| Crystal | Space group | Theory | Remark | Magnetization M [Bohr magnetons per atom] | observed |
|---|---|---|---|---|---|
| cadmium thiochromite thiospinel | - | BLYP | - | 0.86 | saturation moment per atom = 0.86 μB (spinel) |
| D022 VPt3 | I4/mmm | vdW-DF2 | in its own antiferromagnetic order | 0.00 | saturation moment per atom = 0.025 μB (4.2 K, high-field magnetization to 150 kOe) |
| Heusler Co2TiGa | - | rev-vdW-DF2 | - | 0.25 | saturation moment per atom = 0.1875 μB |
| alpha-VIr | No. 65 | rVV10 | - | 0.00 | - |
| rhombohedral LaIr3 | No. 166 | revPBE | - | 0.00 | - |
| monoclinic NaV2O4 | No. 15 | r2SCAN+D3 | - | 0.43 | - |
| hexagonal Nd3Ni13B2 | No. 191 | vdW-DF3-opt2 | 4f moments left out | 0.06 | Nd3Ni13B2 (phase not stated): saturation moment per atom = 0.381 μB (4.2 K, at 9 T) |
| B1 ferrous oxide | - | r2SCAN+rVV10 | in its own antiferromagnetic order | 0.00 | - |
| α-Sm | R-3m | revPBE | 4f moments left out | 0.00 | - |
| cubic uranium trialuminide | No. 221 | PBE+D3 | in its own antiferromagnetic order | 0.00 | - |
| trigonal EuMg2Sb2 | No. 164 | DFT (r2SCAN) | - | 1.40 | saturation moment per atom = 1.4 μB (trigonal CaAl2Si2-type, single crystal, in a saturating field, 1.8 K, isothermal magnetization up to 5.5 T) |
| rutile ruthenium oxide | - | revPBE | - | 0.00 | - |
| Fe2BP3O12 | P63/m | rev-vdW-DF2 | in its own antiferromagnetic order | 0.00 | - |
| CaCu5-type lanthanum pentanickel | - | r2SCANh | - | 0.36 | - |
| Dy-211 (BaDy2CuO5) | - | r2SCANh | in its own antiferromagnetic order; 4f moments left out | 0.00 | - |
| monoclinic tungsten(IV) chloride | No. 12 | vdW-DF-cx | - | 0.00 | - |
| α-cobalt diiodide | No. 164 | optB86b-vdW | in its own antiferromagnetic order | 0.00 | - |
| orthoferrite YbFO | No. 62 | hybrid DFT (HSE06) | in its own antiferromagnetic order | 0.00 | saturation moment per atom = 0.009 μB (orthoferrite, in a saturating field, weak ferromagnetic moment of canted antiferromagnet) |
| inverse spinel cobalt gallate | No. 74 | revPBE | in its own antiferromagnetic order | 0.00 | - |
| α-NiS | P63/mmc | revTPSS | in its own antiferromagnetic order | 0.00 | - |
| C14 Laves phase NbFe2 | No. 194 | r2SCAN0 | - | 1.66 | - |
| LiCuVO4 | Imma | DFT (LDA) | in its own antiferromagnetic order | 0.00 | saturation moment per atom = 0.1643 μB (single crystal, in a saturating field, along c, 1.3 K, pulsed-field magnetisation) |
| B35 iron monogermanide | - | vdW-DF3-opt2 | in its own antiferromagnetic order | 0.00 | FeGe (B20, P213): saturation moment per atom = 0.5 μB (bulk, field-saturated helimagnet) |
| tetragonal strontium iron arsenide | No. 139 | PBE+U | in its own antiferromagnetic order | 0.00 | - |
| tetragonal manganese distannide | No. 140 | AM05 | - | 0.68 | - |
| FeOCl | Pmmn | r2SCAN+D3 | in its own antiferromagnetic order | 0.00 | - |
| Heusler Co2MnSi | Fm-3m | r2SCANh | - | 1.25 | saturation moment per atom = 1.27 μB |
| Cu2MnIn | Fm-3m | DFT-PBEsol | - | 0.91 | saturation moment per atom = 1 μB (moment per Mn) |
| fcc calcium metal | No. 225 | vdW-DF2 | - | 0.00 | - |
| CdI2-type manganese diiodide | - | rVV10 | in its own antiferromagnetic order | 0.00 | - |
| berthierite (FeSb2S4) | No. 62 | AM05 | - | 0.00 | - |
| tetragonal CeRhIn5 | No. 123 | DFT (LDA) | - | 0.09 | - |